The (110) facet of copper tungstate in P1̄ (top layer O, then WO, from the bulk band edges) was studied in r2SCAN, where its electron affinity equals 6.08 eV.

Interstitial Ga in delafossite silver gallium oxide in R3̄m (in equilibrium with the host's decomposition products) was studied in r2SCAN with HSE06 band edges (remark: further charges may be stable), where its ΔEf(q = +3) with the Fermi energy at the VBM equals 3.00 eV, its ΔEf(q = +2) with the Fermi energy at the VBM equals 3.31 eV, its ΔEf(q = +1) with the Fermi energy at the VBM equals 4.18 eV and its ΔEf(q = 0) with the Fermi energy at the VBM equals 6.15 eV.

A Ge-for-Zr substitution neighboring a F interstitial defect in m-zirconium dioxide was studied in r2SCAN (remark: Ge_Zr–F_i can rearrange into a lower defect; F_i can rearrange into a lower defect), where its complex binding energy (positive if bound) for Ge_Zr× + Fᵢ′ -> (Ge_Zr–Fᵢ)′ equals 0.26 eV and its complex binding energy (positive if bound) for Ge_Zr′′ + Fᵢ′ -> (Ge_Zr–Fᵢ)′′′ equals -0.04 eV.

Within r2SCAN, a random alloy of Sc0.375Y0.625AlO3 in Pnma is found to have a formation energy per atom of -3.60 eV atom⁻¹.

Within r2SCAN+rVV10, the (100) facet of antiperovskite Sr₃GeO in Pnma (top layer 2 Sr, then Ge) is found to have a displacement of surface strontium atoms away from the middle of the slab of -0.28 Å.

Within r2SCAN, the (112) surface of SrIn4 in I4/mmm (ending in In over SrIn2) is found to have a displacement of surface indium atoms away from the middle of the slab of -0.20 Å.

The (010) facet of La₃Ni₃Zn in Cmcm (top layer 2 La, then Ni) was studied in r2SCAN, where its scalar surface stress ½ Tr f (positive if tensile) equals 2.2 N/m.

NiTeO₄ in Imma was studied in HSE06, where its calculated 1L band gap equals 2.67 eV.

The (310) facet of Ca₃PI₃ in I4₁32 (top layer a half layer of I, then Ca, from the bulk band edges) was studied in HSE06, where its valence band maximum below the vacuum level equals 5.43 eV.

A statistically disordered mixed crystal of CrₓMn₁₋ₓAu₄ (x = 0.25) in I4/m was studied in r2SCAN, where its mixing energy equals 3.2 meV/atom, its alloy interaction parameter equals 0.085 eV per shared site, its total spin moment per atom equals 0.85 μ_B/atom, its ρ_calc equals 16.41 g/cm^3 and its volume in excess of the Vegard's law prediction equals 0.0 %.

Within r2SCAN, the (112̄0) facet of YMgZn in P6̄2m (top layer Mg, then 2 Y) is found to have a work function Φ of 3.22 eV.

rock-salt magnesium sulfide in Fm3̄m was studied in r2SCAN, where its cell volume per atom equals 17.6 Å^3/atom. Measurements on MgS (Fm-3m) find a volume of 17.61 Å³/atom (diffraction).

Within r2SCAN with HSE06 band edges, interstitial Y in Y₂OS₂ in P2₁/c (remark: further charges may be stable) is found to have a transition level ε(+3/+2) measured from the VBM of 1.77 eV, a transition level ε(+3/+2) measured down from the CBM of 1.81 eV, a transition level ε(+2/+1) measured from the VBM of 2.59 eV, a transition level ε(+2/+1) measured down from the CBM of 0.99 eV, a transition level ε(+1/0) measured from the VBM of 2.95 eV and a transition level ε(+1/0) measured down from the CBM of 0.63 eV.

Within r2SCAN with HSE06 band edges, a Ga-for-Ge substitution in trigonal potassium hexafluorogermanate (under the most favorable growth conditions for the defect) (remark: further charges may be stable) is found to have a ΔEf(q = 0) with the Fermi energy at the VBM of 0.33 eV and a ΔEf(q = -1) with the Fermi energy at the VBM of 3.79 eV.

The neutral Al vacancy in Mg₂Al₄Si₅O₁₈ in Cccm (Wyckoff position 8k (0.25, 0.25, 0.25), Al-rich limit) was studied in r2SCAN, where its ΔEf without atomic relaxation equals 13.97 eV and its change in total magnetic moment equals 1 Bohr magnetons.

Within RPA+ on r2SCAN's orbitals, Pd diffusing interstitially in corundum aluminum oxide (+2 charge state, unpaired electrons: 2) (remark: If the spin changes on the way, to 0 unpaired electrons, the barrier in r2SCAN could be as low as 2.42 eV; If the spin changes on the way, to 0 unpaired electrons, the barrier in HSE06 could be as low as 2.41 eV; this method missed its lab check) is found to have an activation energy for 3D migration of 3.16 eV.

Within r2SCAN with HSE06 band edges, a Sb-for-Ge substitution in kesterite Ag₂ZnGeSe₄ is found to have a ZPL position for hole capture by a center of charge 0 of 0.81 eV, a Franck–Condon shift for hole capture at charge 0 of 0.26 eV, an average phonon energy for hole capture in charge state 0 of 19 meV, a lower limit on the Huang–Rhys factor for hole capture by a center of charge 0 of 13.7, a classical NMP hole-capture barrier (initial charge state 0) of 0.28 eV and an emission peak energy for radiative hole capture in charge state 0 of 0.54 eV.

Within r2SCAN with HSE06 band edges, a Zr-for-Sc substitution in scandium(III) sulfide in Fddd (Wyckoff site 16g, x = 0.12, y = 0.12, z = 0.04, growth conditions minimizing the defect's E_form) (remark: further charges may be stable) is found to have a midgap formation energy of -0.65 eV.

The (110) surface of Y3Pd20P6 in Fm-3m (ending in Pd over Pd2P2, 4 Pd and Y3Pd6P2) was studied in r2SCAN, where its displacement of surface palladium atoms away from the middle of the slab equals -0.20 Å.

The (010) facet of Sn₂Nb₂O₇ in C2/m (top layer Sn, then 2 O) was studied in r2SCAN, where its displacement of surface tin atoms away from the middle of the slab equals -0.01 Å.

Nb on W's site in β-La2WO6 in P212121 (site 4a at 0.05 0.73 0.82) was studied in r2SCAN with HSE06 band edges, where its photoluminescence linewidth at 300 K for recombination of a conduction-band electron with the defect in charge state 0 equals 0.68 eV.

Within HSE06, the (101) facet of ordered ZnSn₀.₅Ge₀.₅N₂ in I4̄ (top layer a half layer of Zn, then N and Zn, from the bulk band edges) is found to have an electron affinity of 4.43 eV.

The neutral Sr vacancy in K2NiF4-type strontium orthostannate in I4/mmm (Sr-rich chemical potentials) was studied in r2SCAN, where its change in total magnetic moment equals 0.0 Bohr magnetons.

A self-localized hole in antimony(III) sulfate in P2₁/c was studied in r2SCAN, where its EST equals 1.09 eV, its level energy relative to the VBM (E − E_VBM) equals 2.86 eV and its lattice distortion energy equals 1.77 eV.

The (100) surface of Heusler Cu2ZrAl in Fm-3m (ending in ZrAl over 2 Cu) was studied in r2SCAN, where its work function Φ equals 3.86 eV.

A statistically disordered mixed crystal of Ni₁₋ₓPdₓ (x = 0.508) in Fm3̄m was studied in r2SCAN, where its mean nearest-neighbour Ni–Ni distance equals 2.60 Å, its mean nearest-neighbour Ni–Pd distance equals 2.64 Å and its mean nearest-neighbour Pd–Pd distance equals 2.70 Å.

The (10-10) surface of Ba9Sn3N2 in P-3m1 (ending in BaSn over 2 Ba) was studied in r2SCAN, where its work function Φ equals 2.65 eV.

Within r2SCAN+U, GaCrSnO6 in P42nm is found to have a spontaneous magnetization of 0.12 T and a P(EF) of 100 %.

Within r2SCAN+rVV10 with HSE06 band edges, Nb on Ti's site in TiS2 in R-3m (in the growth that favours it most) is found to have a midgap formation energy of 0.39 eV.

Within r2SCAN+U, the (001) facet of Ca₂FeMoO₆ in P2₁/c (top layer 2 O, then FeMo, from the bulk band edges) is found to have an electron affinity of 3.90 eV.

O vacancy in La2ZnPtO6 in P21/c (site 4e at 0.35 0.21 0.05) was studied in r2SCAN with HSE06 band edges (remark: further charges may be stable), where its zero-phonon line for electron capture in charge state +1 equals 2.22 eV, its structural relaxation energy after a defect of charge +1 captures an electron equals 0.77 eV, its average phonon energy ⟨ħω⟩ for electron trapping at a defect of charge +1 equals 41 meV, its Huang–Rhys factor (lower bound) for electron capture in the +1 charge state equals 19.0, its classical CC-diagram barrier to nonradiative electron trapping by a defect of charge +1 equals 0.68 eV and its free-to-bound emission peak (radiative electron capture, initial q = +1) equals 1.45 eV.

A statistically disordered mixed crystal of ZrSe₀.₇₅S₂.₂₅ in P2₁/m was studied in HSE06, where its calculated electronic band gap Eg with SOC included equals 1.76 eV, its calculated smallest direct band-gap energy Eg,dir equals 1.86 eV and its calculated bowing parameter b of the energy gap equals 0.40 eV.